Simulation summary

* Y2Si2O7 in P2/c: r²SCAN+rVV10 atomic volume 12.4 A^3/atom; vs experimental value: Y2Si2O7 (C2/m): volume 12.91 Å³/atom (100 K, diffraction)
* monoclinic Al<sub>6</sub>GeOs<sub>4</sub>Zn in P2: r2SCAN meta-GGA clamped-ion permittivity ε<sub>∞</sub> computed with the r2SCAN functional 19.34
* cubic La<sub>3</sub>Li<sub>3</sub>O<sub>12</sub>W<sub>2</sub> in Ia-3d: HSE06 hybrid DFT atomic volume 12.6 A^3/atom
* tetragonal Si<sub>4</sub>Ti<sub>5</sub> in P4<sub>1</sub>2<sub>1</sub>2, nitrogen interstitial: r2SCAN meta-GGA binding energy E<sub>b</sub> of one inserted N atom 1.02 eV, relaxation volume of one N interstitial 6.3 Å³, total magnetic moment of the cell with one extra N atom relative to the pristine cell 0.00 μ_B
* triclinic In<sub>14</sub>La<sub>16</sub>O<sub>48</sub>RuSn in P-1: r²SCANh net magnetization 0.00 Bohr magnetons per atom
* V3Pd in P4/nmm: r2SCAN meta-GGA net magnetization 0.00 Bohr magnetons per atom
* rhombohedral S<sub>3</sub>Sr<sub>5</sub>Te<sub>2</sub> in R-3m: HSE06 hybrid DFT calculated E<sub>gap</sub> 2.20 eV
* triclinic CrF<sub>40</sub>LiNi<sub>7</sub>Y<sub>7</sub> in P1: r²SCAN+U formation energy from the elements -3.38 eV/atom
* monoclinic BiCaClO<sub>2</sub> in P2<sub>1</sub>/m: r²SCAN+rVV10 bulk elastic modulus 53 GPa
* monoclinic As<sub>4</sub>Ba<sub>11</sub>Se<sub>5</sub> in C2: r2SCAN meta-GGA formation energy from the elements -1.82 eV/atom
* monoclinic Br<sub>7</sub>F<sub>9</sub>Pt<sub>4</sub> in P2: rev-vdW-DF2 mass density 6.39 g cm⁻³, signed distance to the hull of all other phases (positive above) 45 meV/atom
* cubic Bi<sub>4</sub>Co<sub>6</sub>O<sub>19</sub> in I23: r2SCAN meta-GGA net magnetization 0.28 Bohr magnetons per atom